At the hybrid DFT (HSE06) level, LiLuO2 (space group R-3m) shows a calculated direct gap E_g^dir of 6.30 eV. According to DD-r2SCANH with spin-orbit coupling, Cs2P4O11 (space group C2) has a smallest vertical gap relative to the band gap E_g, both from DD-r2SCANH of 0.09 eV. At the DFT (r2SCAN) level, Pd5Bi2 (space group C2/m) shows an atomic volume of 18.1 Å^3/atom. According to an independent-particle absorption spectrum (r2SCAN+rVV10, shifted to HSE06's gap), Cs2SnI6 (space group Fm-3m) (gap: HSE06, wavelength: 589, thickness: 500) has a calculated absorption onset relative to the band gap of 0.49 eV, a spread of the absorption onset energy E_onset between polarisations of 0.00 eV, an optical absorption coefficient α at 589 nm of 7.42 per μm and a maximum theoretical power conversion efficiency (PCE) of a solar absorber layer 500 nm thick of 16.4 %. According to DFT (r2SCAN), Lu6MoSb2 (space group P-62m) has a net magnetic moment μ of 0.00 μB per atom. At the DFT (PBE) level, Gd2InGe2 (space group P4/mbm) shows an E_f of -0.73 eV per atom. According to r2SCAN+U, Sr3Cr2O8 (space group C2) has an atomic volume of 13.8 Å^3/atom. Experiment gives Sr3Cr2O8 (R-3m) a volume of 13.89 Å³/atom (diffraction). According to hybrid DFT (HSE06), K2Ti2O5 (space group P4/nmm) has a calculated direct gap E_g^dir of 4.73 eV. According to r2SCAN+rVV10, hexagonal MnNiSi has a net magnetic moment μ of 0.00 μB per atom. Measurements on MnNiSi (Pnma) find a net moment of 0.873 μB/atom. At the r2SCAN+U level, FeO3 (space group Pm-3m) shows a largest local moment of 2.90 μ_B, a saturation magnetization of 1.26 T, a magnitude of the spin polarization at the Fermi level of 77 % and a magnetic energy difference ΔE = E_other − E_FM (lowest-energy other order) of 225 meV per magnetic atom. According to r2SCAN+U, FeVO(PO4) (space group P-1) has an atomic volume of 11.3 Å^3/atom. According to DFT (r2SCAN), Tm2MgO4 (space group Fd-3m) has a mass density of 7.41 g/cm3 and an energy relative to the most stable decomposition products of 154 meV per atom. According to r2SCAN+U, CsCrF3 (space group P4/mmm) has an atomic volume of 16.1 Å^3/atom. At the DFT (r2SCAN) level, Cs2ScRe(CN)6 (space group Fm-3m) shows a net magnetic moment μ of 0.00 μB per atom. According to r2SCAN+rVV10, MoReCl7 (space group C2/m) has a net magnetic moment μ of 0.00 μB per atom. According to DFT (r2SCAN), NiPt2Zn (space group I4/mmm) has an atomic volume of 13.7 Å^3/atom.